DFT results

Li2TiF6 in P-31m
functional: r2SCAN+D3(BJ)-ATM
static dielectric constant ε0: 9.7

Sc2O2S in Immm
functional: GGA-PBEsol
static dielectric constant ε0: 15.5

Cs6H4IBr in C2/m
functional: r²SCAN
static dielectric constant ε0: 7.6

SrO2 in Cmcm, -1% uniaxial strain along [100]
functional: GAM
static dielectric constant ε0: 7.2

H4SnNBr3 in R3
functional: GAM
remark: doubtful
static dielectric constant ε0: 9.8

Sr2Ag2AsPO8 in Amm2
functional: r2SCAN+D4
static dielectric constant ε0: 10.6

Sr2YAgF8 in I4/mmm
functional: GGA-PBEsol
static dielectric constant ε0: 8.6

SrInGeH in P3m1
functional: GGA-PBEsol
remark: doubtful
static dielectric constant ε0: 26.0

AcScF6 in R-3m, at 8 GPa
functional: r²SCAN
static dielectric constant ε0: 14.0

R-Nb2O5, +2% uniaxial strain along [010]
functional: r²SCAN
static dielectric constant ε0: 25.9
lab value: unstrained Nb2O5 (amorphous): static permittivity 41.4 (ac value)

ZnGeO3 in R-3, on the lattice of ZnHfO3
functional: GGA-PBEsol
remark: doubtful
static dielectric constant ε0: 58.5

anatase (TiO2), +1.5% uniaxial strain along [100]
functional: PBEsol+U
static dielectric constant ε0: 31.3
lab value: unstrained TiO2 (anatase, I41/amd): static permittivity 30

Na2AgTlCl6 in R3
functional: GGA-PBEsol
remark: doubtful
static dielectric constant ε0: 10.2

In2Ga3P4As in Imm2
functional: GGA-PBEsol
remark: doubtful
static dielectric constant ε0: 14.2

K2RbSc3Se6 in Cm
functional: GGA-PBEsol
static dielectric constant ε0: 15.3

LiHfNO in Pmmn
functional: r²SCAN
remark: doubtful: two programs disagree under PBEsol
static dielectric constant ε0: 33.6

BeCd3TeS3 in R3m
functional: GAM
remark: doubtful
static dielectric constant ε0: 11.5

CsCaCO3F in P-6m2
functional: r2SCAN+D4
static dielectric constant ε0: 8.5

Ge3N4 in P31c
functional: GGA-PBEsol
static dielectric constant ε0: 10.0
lab value: Ge3N4 (phase not stated): static permittivity 6.5 (film)

BAl4Sb5 in Cm
functional: GGA-PBEsol
remark: doubtful
static dielectric constant ε0: 14.3

MgGaAlSe2Te2 in P1
functional: GGA-PBEsol
static dielectric constant ε0: 10.2

ZnCdInPN4 in Pc
functional: r²SCAN
remark: doubtful
static dielectric constant ε0: 11.3

rhombohedral LaAlO3 in R-3c
functional: r²SCAN
static dielectric constant ε0: 26.9
lab value: static permittivity 24 (perovskite, 300 K, length-dependent impedance measurement)

Rb2HfBr6 in I4/m
functional: r²SCAN
static dielectric constant ε0: 7.5

SbAsN6 in R3, +1.5% uniaxial strain along [11-20]
functional: r²SCAN
remark: doubtful
static dielectric constant ε0: 13.4

Sr2GeN2F2 in P-3m1
functional: r2SCAN+D3(BJ)
static dielectric constant ε0: 6.8

RbLi2F3 in Immm
functional: GGA-PBEsol
static dielectric constant ε0: 8.6

AlGa3O4 in C2
functional: r2SCAN+D4
static dielectric constant ε0: 15.0

AlN in Fm-3m
functional: AM05
static dielectric constant ε0: 18.0
lab value: AlN (wurtzite, P63mc): static permittivity 8.5 (300 K)

Cu2GaBTe4 in I-4, +1% uniaxial strain along [100]
functional: r²SCAN
remark: doubtful
static dielectric constant ε0: 12.6

15R-ZnS in R3m
functional: r²SCAN
static dielectric constant ε0: 8.4
lab value: ZnS (sphalerite, F-43m): static permittivity 8.3 (mineral)

ScGaSb2S6 in Pm
functional: r²SCAN
remark: doubtful: it relaxed to a cell whose proportions differ from the given one's by over 8%
static dielectric constant ε0: 18.2